[optB88-vdW] tetragonal dimanganese boride (space group I4/mcm, No. 140) (remark: in its own antiferromagnetic order): magnetic moment per atom = 0.00 μB per atom
[BLYP] barium chromate(V) (Ba3Cr2O8) (space group R-3m, No. 166): magnetic moment per atom = 0.15 μB per atom
[r2SCAN+D3] HfRh (space group Pm-3m): magnetic moment per atom = 0.00 μB per atom
[r2SCAN0] C6 Cr23 (space group Fm-3m, No. 225): magnetic moment per atom = 0.14 μB per atom
[DFT-HSE06] Al1 Sc2 (space group P6_3/mmc, No. 194): magnetic moment per atom = 0.23 μB per atom
[r2SCAN+rVV10] Sr (space group Fm-3m): magnetic moment per atom = 0.19 μB per atom
[DFT-PBEsol] A15 Nb3Au: magnetic moment per atom = 0.00 μB per atom
[AM05] C14 HfMn2 (space group P63/mmc): magnetic moment per atom = 0.00 μB per atom
[r2SCANh] Eu1 Ge1 K2 Se5 (space group P2_1/c, No. 14): magnetic moment per atom = 0.78 μB per atom
[revPBE] KYbW2O8 (space group C2/c): magnetic moment per atom = 0.08 μB per atom
[OFR2] Th3Si2 (space group P4/mbm): magnetic moment per atom = 0.00 μB per atom
[HSE06+D3] Mn3 S12 Sb4 Sm2 (space group C2/m, No. 12) (remark: D3 may have made this false; in its own antiferromagnetic order; 4f moments left out): magnetic moment per atom = 0.00 μB per atom
[r2SCANh] GaMo4S8 (space group F-43m): magnetic moment per atom = 0.08 μB per atom
[r2SCAN+rVV10] GdB6 (space group Pm-3m) (remark: in its own antiferromagnetic order): magnetic moment per atom = 0.00 μB per atom
[r2SCAN+U] CaCuP2O7 (space group P21/c) (remark: in its own antiferromagnetic order): magnetic moment per atom = 0.00 μB per atom
[PBE0] schreibersite (triiron phosphide): magnetic moment per atom = 2.24 μB per atom [lab value: saturation moment per atom 1.35 μB]
[rev-vdW-DF2] yttrium iron garnet (Y3Fe5O12): magnetic moment per atom = 0.25 μB per atom [lab value: saturation moment per atom 0.25 μB (garnet, single crystal, 5.5 K, vibrating sample magnetometry)]
[revPBE] orthoferrite TbFeO3 (remark: in its own antiferromagnetic order; 4f moments left out): magnetic moment per atom = 0.00 μB per atom
[BLYP] tetragonal iron hemiboride (space group I4/mcm, No. 140): magnetic moment per atom = 1.26 μB per atom [lab value: saturation moment per atom 1.28 μB (Al2Cu type, bulk magnetic measurements)]
[HSE06+D3] hcp holmium (remark: 4f moments left out): magnetic moment per atom = 0.65 μB per atom [lab value: saturation moment per atom 10.34 μB (low-temperature saturation magnetization)]
[DFT-PBEsol] A15 V3Sn (space group Pm-3n): magnetic moment per atom = 0.00 μB per atom
[rVV10] MnP-type IrSi (space group Pnma): magnetic moment per atom = 0.00 μB per atom
[r2SCAN+D3] Heusler Pd2TiSn (space group Fm-3m, No. 225): magnetic moment per atom = 0.00 μB per atom
[r2SCANh] cerium orthophosphate (CePO4) (space group P2_1/c, No. 14): magnetic moment per atom = 0.17 μB per atom
[B3LYP] Ba2BiFeS5 (space group Pnma) (remark: in its own antiferromagnetic order): magnetic moment per atom = 0.00 μB per atom
[BEEF-vdW] tetragonal cerium dicarbide (remark: in its own antiferromagnetic order): magnetic moment per atom = 0.00 μB per atom
[optB88-vdW] Fe2BP3O12 (space group P63/m) (remark: in its own antiferromagnetic order): magnetic moment per atom = 0.00 μB per atom
[r2SCANh] K2Mn(SO4)2·2H2O (space group P-1, No. 2) (remark: in its own antiferromagnetic order): magnetic moment per atom = 0.00 μB per atom
[revPBE+D3] Mn5Si3O12 (space group Ia-3d) (remark: D3 may have made this false; in its own antiferromagnetic order): magnetic moment per atom = 0.00 μB per atom
[rVV10] B1 Pt2 (space group P6_3/mmc, No. 194): magnetic moment per atom = 0.00 μB per atom
[DFT-r2SCAN] C15 LaPt2: magnetic moment per atom = 0.00 μB per atom
[r2SCANh] perovskite rubidium cobalt trifluoride (remark: in its own antiferromagnetic order): magnetic moment per atom = 0.00 μB per atom